{"compound": "scandium indium nitride (ScInN2)", "space_group": "#6", "method": "DFT-LDA", "calculated lowest direct bandgap [eV]": 1.513}
{"compound": "HfZrS4", "space_group": "I-4m2", "method": "HSE06 hybrid DFT", "calculated lowest direct bandgap [eV]": 1.460}
{"compound": "cubic perovskite lead metastannate", "system": "at 4 GPa, started as Pmmm", "method": "GW (G₀W₀@PBE)", "calculated lowest direct bandgap [eV]": 4.253, "observed": "PbSnO3 (Fd-3m) at ambient pressure: band gap = 2.8 eV (powder, UV-vis diffuse reflectance)"}
{"compound": "yttrium scandium indium nitride (YScIn2N4)", "space_group": "#8", "method": "GW (G₀W₀@PBEsol)", "calculated lowest direct bandgap [eV]": 1.849}
{"compound": "Zn5STe4", "space_group": "#160", "method": "DFT (PBEsol)", "calculated lowest direct bandgap [eV]": 0.426}
{"compound": "4H-zinc sulphide", "system": "started as P63mc (form 2)", "method": "GLLB-SC", "calculated lowest direct bandgap [eV]": 3.694, "observed": "band gap = 3.85 eV (4H)"}
{"compound": "Cd2ZnCl6", "space_group": "C2/m", "system": "+0.8% biaxial strain in the (010) plane", "method": "HSE06@PBE", "calculated lowest direct bandgap [eV]": 5.038}
{"compound": "calcite-type aluminum orthoborate", "method": "HSE06@PBE", "calculated lowest direct bandgap [eV]": 8.112}
{"compound": "cesium silver yttrium iodide (Cs2AgYI6)", "space_group": "#225", "method": "DFT (PBEsol)", "calculated lowest direct bandgap [eV]": 2.615}
{"compound": "CaAl2ZrO6", "space_group": "P4/mmm", "method": "DFT (PBEsol)", "calculated lowest direct bandgap [eV]": 2.423}
{"compound": "zinc mercury selenide (Zn3HgSe4)", "space_group": "#6", "method": "HSE06@PBE", "calculated lowest direct bandgap [eV]": 1.464}
{"compound": "wurtzite gallium phosphide", "system": "+2.4% uniaxial strain along [11-20], other dimensions held", "method": "PBE0@PBE", "calculated lowest direct bandgap [eV]": 2.544, "observed": "GaP (P63mc): band gap = 2.19 eV (nanostructure, film, 10 K, photoluminescence excitation)"}
{"compound": "zirconium titanium oxide (ZrTi3O8)", "space_group": "#21", "system": "+1.5% uniaxial strain along [010], other dimensions held", "method": "GFN1-xTB (tight binding)", "calculated lowest direct bandgap [eV]": 1.741}
{"compound": "SnGeSi6", "space_group": "#160", "system": "+1.2% biaxial strain in the (0001) plane", "method": "B3PW91", "calculated lowest direct bandgap [eV]": 1.118}
{"compound": "tetragonal PTO", "system": "-1% biaxial strain in the (001) plane", "method": "GW (G₀W₀@LDA)", "calculated lowest direct bandgap [eV]": 4.279}
{"compound": "magnesium cadmium zinc telluride (MgCd2Zn2Te5)", "space_group": "#160", "method": "DFT (PBE)", "calculated lowest direct bandgap [eV]": 0.781}
{"compound": "magnesium zinc oxide (MgZnO2)", "space_group": "#6", "system": "-2.25% biaxial strain in the (001) plane", "method": "HSE06@PBE", "calculated lowest direct bandgap [eV]": 3.489, "observed": "MgZnO2 (alloy, P63mc): band gap = 4.5 eV (film)"}
{"compound": "K2Ag2SeTe", "space_group": "#99", "system": "-1% biaxial strain in the (001) plane", "method": "HSE06 hybrid DFT", "calculated lowest direct bandgap [eV]": 1.232}
{"compound": "rubidium calcium indium phosphide (RbCaInP2)", "space_group": "#115", "system": "+2.4% biaxial strain in the (001) plane, other dimensions held", "method": "HSE06@PBE", "calculated lowest direct bandgap [eV]": 1.436}
{"compound": "indium gallium scandium nitride (InGa2ScN4)", "space_group": "#156", "system": "+1% uniaxial strain along [0001]", "method": "BLYP", "calculated lowest direct bandgap [eV]": 1.215}
{"compound": "In2AlP2As", "space_group": "P3m1", "method": "LAK", "calculated lowest direct bandgap [eV]": 1.339}
{"compound": "indium aluminum gallium nitride (In2AlGaN4)", "space_group": "#8", "system": "+1% biaxial strain in the (100) plane, other dimensions held", "method": "HSE06@PBE", "calculated lowest direct bandgap [eV]": 1.768}
{"compound": "Cu2CdSnTe2S2", "space_group": "#42", "method": "HSE06+D3(BJ)-ATM", "calculated lowest direct bandgap [eV]": 0.512}
{"compound": "LaY3Si6N8O6", "space_group": "Cm", "method": "DFT (PBE)", "calculated lowest direct bandgap [eV]": 3.432}